{"formula": "In2Ga2SSe3", "sg": "Cm", "case": "sheet, 1 layer", "xc": "PBE+D3(BJ)", "remark": "doubtful", "electron affinity (EA) [eV]": 4.40}
{"formula": "MoSSe", "sg": "P63mc", "case": "sheet, 1 layer", "xc": "PBE+D3(BJ)", "remark": "doubtful", "electron affinity (EA) [eV]": 3.58}
{"formula": "gamma-indium monoselenide", "sg": "#160", "case": "nanosheet, 1L", "xc": "PBE+D3(BJ)", "electron affinity (EA) [eV]": 4.37, "measured": "InSe (layered, R3m): electron affinity 4.45 eV (few layers)"}
{"formula": "platinum diselenide", "case": "nanosheet", "xc": "r²SCAN", "electron affinity (EA) [eV]": 4.42}
{"formula": "SnSi3", "sg": "C2/m", "case": "(110) surface, 11.6 Å film, hydrogen-capped", "xc": "GGA-PBE", "electron affinity (EA) [eV]": 3.45}
{"formula": "GeSi2N4", "sg": "P21/m", "case": "(010) surface, 7.4 Å film", "xc": "rev-vdW-DF2", "electron affinity (EA) [eV]": 5.01}
{"formula": "monoclinic ordered Si0.5Ge0.5O2 (100) surface", "sg": "#4", "case": "4.3 Å slab", "xc": "GGA-PBEsol", "electron affinity (EA) [eV]": 4.02}
{"formula": "InAl2As3", "sg": "Imm2", "case": "(010) surface, 6.2 Å film", "xc": "RPBE+D3", "electron affinity (EA) [eV]": 4.73}
{"formula": "monoclinic PtZrS2Se2", "sg": "#6", "case": "nanosheet, 2-layer", "xc": "HSE06@PBE", "remark": "doubtful", "electron affinity (EA) [eV]": 5.27}
{"formula": "InTe", "sg": "R3m", "case": "sheet, 1 layer", "xc": "r2SCAN+D3(BJ)", "electron affinity (EA) [eV]": 3.76}
{"formula": "ScGe2SbSe5", "case": "nanosheet", "xc": "GGA-PBEsol", "remark": "doubtful", "electron affinity (EA) [eV]": 5.47}
{"formula": "HfO2", "sg": "P-3m1", "case": "sheet, 2 layers", "xc": "r²SCAN", "electron affinity (EA) [eV]": 2.99, "measured": "HfO2 (phase not stated): electron affinity 2.7 eV"}